rhombohedral GaAl5P6 (space group R3) by DFT (r2SCAN) → theoretical widest gap near the Fermi level 2.170 eV, theoretical gap between filled and empty levels 2.170 eV
calcite-type ScBO3 (space group R-3c) by PET-OMat-S (machine-learned potential) → volume 10.3 Å³ per atom; vs experimental value: volume = 9.93 Å³/atom (diffraction)
La2Rh2In3 (space group C2/m), Ga substituting for In (next to 2 In, 6 La and 4 Rh), 8.33% Ga by hybrid DFT (HSE06) → density of states within about 0.4 eV of the Fermi level 0.511 states/eV per atom
trigonal HfVS4 (space group P-3m1), Lu incorporated on the Hf sublattice, 1 of 6 replaced by r2SCAN+D3(BJ) → density of states within about 0.4 eV of the Fermi level 0.456 states/eV per atom, spin polarisation near the Fermi level 71.86 %, net spin moment of the cell 6.138 μB, largest spin moment on one atom 1.268 μB
Tl4InI5, (010) slab, thickness ≈ 10 Å, Ag substituted for the outermost In by hybrid DFT (HSE06) → electron affinity 2.81 eV
(0 1 0)-oriented monoclinic Ga2AlB2P5 surface (space group Cm), 7.1 Å thick by DFT (PBEsol) → electron affinity 4.55 eV
Ta2Rh2In (space group I4/mmm), (001) surface, 8.4 Å film by hybrid DFT (HSE06) → work function 4.72 eV
Zr5Te4 (space group I4/m), N substituting for Te, 1 in 12 by DFT (PBEsol) → substitution energy 0.58 eV